Calculated properties

formula	symmetry	case	functional	remark	result	measured
Zr$_3$S$_2$Se$_4$	P3m1	-	OFR2	-	hole mass (harmonic mean over directions) 0.290 m_e	-
Y$_2$AgCu	P4/mmm	-	hybrid DFT (HSE06)	-	elastic Debye temperature 267.2 K	-
LiMgGaO3	Imm2	-	DFT-PBEsol	-	shear modulus (Hill average) 105.8 GPa; Young's modulus (Hill average) 256.4 GPa; Poisson's ratio (Hill average) 0.212; longitudinal speed of sound in a polycrystal 7.893 km/s; transverse speed of sound in a polycrystal 4.774 km/s	-
tin arsenide (SnAs)	P6$_3$/mmc	-	M06-SX	-	volume 23.6 Å³/atom	-
TiMoRh3Co3	P-4m2	-	DFT (r2SCAN)	-	density 10.32 g/cm³; mean distance to the nearest neighbour 2.596 Å; lattice constant a 3.703 Å; lattice constant c 7.382 Å; mean distance from the Rh site to its 12 nearest neighbours 2.620 Å	-
PtCoO$_2$	R-3m	under +3% shear between [1-100] and [11-20]	BEEF-vdW	-	density of states within about 0.2 eV of the Fermi level 0.223 states/eV per atom; mean Fermi velocity 4.810 10⁵ m/s; energy relative to the unstrained cell 2.604 meV/atom; shear stress 2.644 GPa	-
As2S3	Pnma	-	r2SCAN+D3(BJ)	-	theoretical smallest direct gap 1.393 eV	As2S3 (phase not stated): smallest direct gap = 2.9 eV (single crystal, 10 K, strong direct-transition edge, optical absorption)
YSc$_4$InN$_6$	Pmmm	-	DFT-PBEsol	-	lowest optical phonon at the zone centre (negative if imaginary) 80.91 cm⁻¹; mean lattice thermal conductivity at 300 K 9.402 W/(m K); mean lattice thermal conductivity at 300 K with a single isotope of each element 9.406 W/(m K)	-
In2SeBr3Cl	Fmm2	-	DFT-PBEsol	-	highest zone-centre vibration of the computed cell 217.8 cm⁻¹; energy of mixing from In2SeCl4 and In2SeBr4 in the I4/mmm structure 2.404 meV/atom	-
wurtzite beryllium selenide	-	-	rev-vdW-DF2	-	volume 17.2 Å³/atom	-
ordered Rb$_{0.5}$K$_{1.5}$Se	P-4m2	-	DFT (LDA)	-	volume 35.5 Å³/atom	-
Ba$_2$MgIn$_3$	Cm	under 0.5 GPa	DFT (r2SCAN)	-	lowest optical phonon at the zone centre (negative if imaginary) 57.68 cm⁻¹	-
InAl2	C2/m	-	DFT (r2SCAN)	-	volume 19.4 Å³/atom	-
niobium mononitride (NbN)	Pm-3m	-	DFT-PBEsol	-	volume 12.5 Å³/atom	NbN (Fm-3m): volume = 10.52 Å³/atom (diffraction)
PdTeO3	P21/m	-	rMGGAC	-	electron effective mass 0.63 m_e	-
LuInGa$_2$N$_4$	P3m1	at the lattice parameters of ScInGa$_2$N$_4$	DFT (r2SCAN)	-	theoretical band gap 1.38 eV	-
AuBGeO4	I-4	-	MACE-MPA-0+D3(BJ) (machine-learned potential)	-	formation energy -1.46 eV/atom	-
Al3BAs2P2	Fmm2	-	PET-OMat-S (machine-learned potential)	-	shear modulus (Hill average) 55.02 GPa; Young's modulus (Hill average) 136.4 GPa; highest zone-centre vibration of the computed cell 600.9 cm⁻¹; energy of mixing from B2AsP and Al2AsP in the P-4m2 structure 95.27 meV/atom; Poisson's ratio (Hill average) 0.240; Vickers hardness (empirical estimate) 8.308 GPa	-
Pb$_3$MoO$_6$	R-3	-	DFT-PBEsol	-	formation energy -1.49 eV/atom	-
FeInF$_6$	R-3	-	PBEsol+DMFT	not the ground state	largest lasting moment of a d shell in the paramagnet 4.804 μB; largest instantaneous moment of a d shell 4.823 μB	-
GaAl2P3	I-4m2	+2% biaxial strain in the (001) plane, other dimensions held	DFT (r2SCAN)	-	energy relative to the unstrained cell 9.783 meV/atom; mean in-plane stress, positive in tension 3.765 GPa	-
ordered CdS$_{0.5}$Se$_{0.5}$	I4$_1$/amd	-	HISS	-	volume 21.4 Å³/atom	-
MnPtO4	P-1	-	PBE0	-	magnetic moment 0.00 μB/atom	-
CrCu$_3$As$_2$	P-4m2	-	r2SCAN+rVV10	-	formation energy -0.02 eV/atom	-
LuCuGe	P6$_3$/mmc	-	r2SCAN+SOC	-	formation energy -0.70 eV/atom	-
zincblende magnesium telluride	-	-	TM	-	energy relative to the R3m structure 0.46 meV/atom	-
MoRu2Cu	P4/mmm	-	hybrid DFT (HSE06)	-	volume 13.5 Å³/atom	-
Ru$_4$NiAl$_5$	P4/mmm	-	DFT-PBEsol	-	resistivity at 300 K 10.9 μΩ cm	-
MgYPtGe$_2$	I-4m2	-	DFT-PBEsol	-	formation energy -0.80 eV/atom	-
K$_2$Li$_2$SnSe$_4$	C2/m	-	DFT-PBEsol	doubtful	hole mass (harmonic mean over directions) 0.529 m_e	-
NaIrTe2	R3m	-	DFT (r2SCAN)	-	electron effective mass 0.24 m_e	-
lutetium niobate (LuNbO$_4$)	C2/m	-	HSE06+BSE	doubtful	binding energy of the lowest direct exciton 0.797 eV; energy of the lowest bright exciton 4.503 eV; refractive index at 589 nm with excitons 2.119	-